Simulation summary

crystal; space group; system; method; V/N [Å3/atom]; expt.
Ba₅AgZn₄; P4/mmm, No. 123; -; PET-MAD-S 1.6 (machine-learned potential); 33.7; -
Sn2GeSi5; P1; -; hybrid DFT (HSE06); 23.8; -
RhPt₈; I4/mmm, No. 139; under uniaxial strain of +0.75% in the [001] direction; DFT (r2SCAN); 15.1; -
Sc₄AsS₄; I4/m, No. 87; -; MACE-MPA-0 (machine-learned potential); 20.1; -
Ga₃AlP₂As₂; Fmm2, No. 42; +0.5% (100) biaxial strain; PBEsol+D3; 21.6; -
β-SiC; -; +1% (111) biaxial strain; MEAM (force field); 10.5; unstrained SiC (F-43m): volume 10.35 Å³/atom (diffraction)
Sn₄GeSiC₂; Pm, No. 6; -; DFT-PBEsol; 22.1; -
Hf₂VB₆; P6/mmm, No. 191; -; PET-MAD-S 1.6 (machine-learned potential); 9.3; -